DFT results

As measured, unstrained V3Ge (Pm-3n) has a band gap of 0 eV (a metal, no gap). When A15 V3Ge (Pm-3n) (+3.38% shear deformation between [001] and [110]) is calculated with DFT (PBEsol), the calculated band gap is 0.00 eV.
When Al (Fm-3m) is measured, the band gap is 0 eV (a metal, no gap). We ran OFR2 on Al (Im-3m) and found that its calculated band gap is 0.00 eV.
We ran DFT (PBEsol) on Ga3Al4P6N (R3m) and found that its calculated band gap is 0.00 eV.
In the lab, unstrained SrTiO3 (Pm-3m) shows a band gap of 3.2 eV (298 K). We ran DD-r²SCANH on cubic SrTiO3 (-1.2% (111) biaxial strain) and found that its calculated band gap is 3.79 eV.
When HfZrSn2Se2Te6 (Pm) is calculated with HSE06 hybrid DFT, the calculated band gap is 0.00 eV.
When intermetallic Co3Al2 (P4/mmm) (+1.5% (001) biaxial strain) is calculated with rSCAN, the calculated band gap is 0.00 eV.
We ran HSE06 hybrid DFT on zirconium platinum sulfide (ZrPt2S6) (C2/m) and found that its calculated band gap is 1.75 eV.
When C3H9ClSn (P21/m) (under 1 GPa pressure) is calculated with DD-r²SCANH, the calculated band gap is 8.02 eV.
When intermetallic Ti5Sn3 (P63/mcm) is calculated with r2SCAN meta-GGA, the calculated band gap is 0.00 eV.
We ran DFT (PBEsol) on Ca3CuN2O (P4/mmm) (+2% axial strain in the [001] direction) and found that its calculated band gap is 0.00 eV.
When RbMnS2 (I-4m2) (on the lattice of RbMnSe2) is calculated with SCAN, the calculated band gap is 0.00 eV.
We ran r2SCAN meta-GGA on α-NaFeO2 (R-3m) (remark: not the ground state) and found that its calculated band gap is 0.81 eV.
Experimentally, unstrained Bi2O3 (phase not stated) has a band gap of 2.8 eV (300 K, direct). We ran MS1 on bismuth oxide (Bi2O3) (P31c) (under biaxial strain of -3.6% in the (0001) plane, other dimensions fixed) and found that its calculated band gap is 1.45 eV.
We ran r²SCAN+D3(BJ) on scandium silicide (ScSi2) (Cmcm) (+1.5% shear deformation between [010] and [100]) and found that its calculated band gap is 0.00 eV.
We ran mBJ on YSiO (R-3m) and found that its calculated band gap is 1.10 eV.
When calcium vanadium oxide (Ca2VO4) (I-42d) (spin-paired calculation) is calculated with r2SCAN meta-GGA, the calculated band gap is 0.00 eV.
We ran B3PW91 on titanium palladium gallium antimonide (Ti2Pd2GaSb) (Ama2) and found that its calculated band gap is 1.34 eV.
We ran DFT (PBEsol) on titanium telluride (Ti7Te) (Fm-3m) (under 9 GPa pressure) and found that its calculated band gap is 0.00 eV.
When Sr3Ca3As4N2 (P-62m) is calculated with r²SCANh, the calculated band gap is 0.87 eV.
Experiment gives UO3 (phase not stated) a band gap of 2.3 eV. When uranium oxide (UO3) (P6/mmm) is calculated with rVV10, the calculated band gap is 0.45 eV.
Experiment gives unstrained Ba3Y4O9 (R3) a band gap of 5.59 eV (powder, diffuse reflectance). When Ba3Y4O9 (R3) (+1.2% biaxial strain in the (0001) plane) is calculated with HSE06 hybrid DFT, the calculated band gap is 4.87 eV.
We ran HSE12+SOC on Ti4Ir2Si3Ge (Imma) and found that its calculated band gap is 0.00 eV.
In the lab, PdSi (B31, Pnma) shows a band gap of 0 eV (a metal, no gap). When palladium silicide (PdSi) (F-43m) is calculated with HISS, the calculated band gap is 0.00 eV.
We ran HSE06 hybrid DFT on indium gallium aluminum antimonide (In2Ga3Al2Sb7) (R3m) and found that its calculated band gap is 0.54 eV.